Calculated properties

Ga2AlInS6 (space group Cm)
functional: SevenNet-l3i5 (machine-learned potential)
bulk modulus: 26 GPa

C4MoTaZr2 (space group C2/m)
functional: r2SCAN
shortest distance from C to its first shell of neighbours: 2.228 Å
longest distance from C to its first shell of neighbours: 2.323 Å

inverse spinel zinc orthostannate (space group Imma)
functional: LDA
remark: doubtful
hole mass (harmonic mean over directions): 2.333 m_e

CdP2Ti2 (space group P4mm), pressure: 10 GPa
functional: r2SCAN
density of states within about 0.2 eV of the Fermi level: 0.794 states/eV per atom

BrPSc2 (space group P4/mmm)
functional: PBE
theoretical band gap: 0.00 eV

2H-MoTe2 (space group P63/mmc), -2% biaxial strain in the (0001) plane
functional: rev-vdW-DF2
remark: without LO-TO splitting
highest zone-center phonon frequency: 287 cm⁻¹
experiment: unstrained MoTe2 (P63/mmc): highest zone-centre phonon 290 cm⁻¹ (micro-Raman)

Al3Ir (space group Pm-3m)
functional: PET-MAD-S 1.6 (machine-learned potential)
longitudinal speed of sound in a polycrystal: 5.343 km/s
transverse speed of sound in a polycrystal: 2.772 km/s
elastic Debye temperature: 381.3 K

Bi2TeSe (space group P3m1), -1.5% uniaxial strain along [1-100]
functional: PBE+D3(BJ)
mean transverse strain: 0.501 %

indium oxide (space group R3m)
functional: PBE
lowest optical phonon at the zone centre (negative if imaginary): 88.07 cm⁻¹

cubic MoO3Pb
functional: PBEsol
formation energy: -1.65 eV per atom

Co (space group Fm-3m)
functional: r2SCAN
density of states within about 0.2 eV of the Fermi level: 0.663 states/eV per atom
mean Fermi velocity: 5.389 10⁵ m/s
spin polarisation near the Fermi level: -60.94 %
largest spin moment on one atom: 1.946 μB
experiment: Co (cubic close-packed (fcc), nanocrystalline, Fm-3m): ordered moment 1.8 μB (film, 21.6 nm, for Co, 300 K, SQUID magnetometry)

molybdenum mononitride (space group P-62m)
functional: PBEsol
density of states within about 0.2 eV of the Fermi level: 0.815 states/eV per atom

L10 PtZn (space group P4/mmm)
functional: PBE
density of states within about 0.2 eV of the Fermi level: 0.226 states/eV per atom
mean Fermi velocity: 11.34 10⁵ m/s

ordered MoVS3.5Te0.5 (space group P3m1), +1% (0001) biaxial strain
functional: PBE+D3(BJ)
density of states within about 0.4 eV of the Fermi level: 0.360 states/eV per atom
spin polarisation near the Fermi level: -26.35 %
largest spin moment on one atom: 0.767 μB
energy relative to the unstrained cell: 2.347 meV/atom
mean in-plane stress, positive in tension: 2.228 GPa

C2CrMn (space group Amm2)
functional: PBE
remark: doubtful: it includes the strain energy of another functional's geometry
formation energy: 0.35 eV per atom

HfN2Nb (space group C2/m), chemically ordered, R-3m
functional: r2SCAN
density of states within about 0.4 eV of the Fermi level: 0.323 states/eV per atom

Al3Au6Eu2 (space group R-3c)
functional: PBE+U
largest spin moment on one atom: 6.730 μB

Y2Al3N5 (space group Immm)
functional: PET-MAD-S 1.6 (machine-learned potential)
lowest optical phonon at the zone centre (negative if imaginary): -281.0 cm⁻¹

CoNiPt2 (space group R-3m)
functional: PBEsol
remark: doubtful
formation energy: -0.04 eV per atom

ordered Ga0.5Al0.5N (space group P3m1), -0.75% (0001) biaxial strain
functional: TPSS
theoretical smallest direct gap: 2.674 eV

wurtzite aluminum arsenide
functional: PBEsol
remark: without LO-TO splitting
highest zone-center phonon frequency: 357 cm⁻¹
experiment: AlAs (zinc blende, F-43m): highest zone-centre phonon 363 cm⁻¹ (Raman)

Mg3SSe2 (space group Cmc21), +1.5% (010) biaxial strain
functional: HSE06@PBE
theoretical smallest direct gap: 3.764 eV

ordered Sc0.4In0.2Al0.4N (space group C2/m), +0.5% (010) biaxial strain
functional: PBEsol
hole mass (harmonic mean over directions): 0.586 m_e
energy relative to the unstrained cell: 0.651 meV/atom
mean in-plane stress, positive in tension: 2.276 GPa

tetragonal stannous fluoride
functional: LDA
theoretical smallest direct gap: 3.544 eV

Al2O6PbTi (space group P-3m1)
functional: MS2
density of states within about 0.2 eV of the Fermi level: 0.425 states/eV per atom

L21 AlCo2Fe
functional: PBEsol
volume: 11.1 Å³ per atom

lanthanum tantalate (space group Cmc21), +3% (001) biaxial strain
functional: PET-MAD-S 1.6 (machine-learned potential)
energy relative to the unstrained cell: 17.27 meV/atom
mean in-plane stress, positive in tension: 6.680 GPa

InN5Sc3Y (space group Cm), uniaxially strained by +1.2% along [010]
functional: LDA
volume: 11.9 Å³ per atom

TiSnS4 (space group P-3m1)
functional: PBE+D3(BJ)
volume: 20.4 Å³ per atom

scandium aluminate (space group R3m), uniaxially strained by -1% along [11-20]
functional: rigid-ion Morse (force field)
energy relative to the unstrained cell: 0.725 meV/atom
uniaxial stress, positive in tension: -2.277 GPa

ordered Si0.5Ge0.5 (space group Pmma), uniaxially strained by +1.2% along [001]
functional: PBE
lowest optical phonon at the zone centre (negative if imaginary): 100.2 cm⁻¹

CoFe2Pt2Ru3 (space group Pmm2), in the Fe2CoPt2Ni3 lattice
functional: PBE
net magnetic moment: 0.65 μB per atom